Simulation summary

Fe3Ni4Pt (space group I4/mmm) by LDA => V/N 11.0 Å³ per atom
CaSn (space group Cmcm), -2% uniaxial strain along [001] by PET-OMat-S (machine-learned potential) => V/N 30.5 Å³ per atom
zinc-blende GaN, uniaxial strain ∥ [001]: +2.25% by MACE-MPA-0 (machine-learned potential) => V/N 11.8 Å³ per atom [observed: unstrained GaN (P63mc): volume 11.52 Å³/atom (diffraction)]
ordered Mg0.25Zn0.75O (space group Cm) by GGA-PBE => V/N 12.3 Å³ per atom
AgIn5Te8 (space group C2), pressurized to 2 GPa by PET-OMat-S (machine-learned potential) => V/N 34.2 Å³ per atom
TiSi (space group Cmmm), +1% uniaxial strain along [001] by PET-OMAD-S (machine-learned potential) => V/N 14.1 Å³ per atom
laurite (RuS2), (001) biaxial strain, ε = +1.5% by GGA-PBEsol => V/N 14.8 Å³ per atom [observed: unstrained RuS2 (Pa-3): volume 14.72 Å³/atom (diffraction)]
RuCuAl (space group F-43m) by vdW-DF2 => V/N 16.6 Å³ per atom
trigonal Te, (0001) biaxial strain, ε = +1% by PBEsol+D3(BJ) => V/N 31.5 Å³ per atom [observed: unstrained Te (P3121): volume 33.99 Å³/atom (diffraction)]
Ru6Ir (space group P-3m1) by r²SCAN => V/N 13.6 Å³ per atom
ZnAl2O4 spinel by r²SCAN => V/N 9.4 Å³ per atom [observed: volume 9.44 Å³/atom (diffraction)]
2H-CuAlO2 by GGA-PBEsol => V/N 9.9 Å³ per atom [observed: volume 9.99 Å³/atom (diffraction)]
MgY2O4 (space group I4/mmm) by GGA-PBEsol => V/N 11.8 Å³ per atom
Pb2Se2VO8Cl (space group P2_1), pressurized to 4 GPa by r²SCAN => V/N 14.8 Å³ per atom [observed: Pb2Se2VO8Cl (P21) at ambient pressure: volume 15.75 Å³/atom (293 K, diffraction)]
PbSi9 (space group I-4) by PET-OMAD-S (machine-learned potential) => V/N 21.5 Å³ per atom
Cu2ZnSnS4 (space group I-42m) by r²SCAN => V/N 19.8 Å³ per atom [observed: Cu2ZnSnS4 (I-4): volume 20.02 Å³/atom (293 K, diffraction)]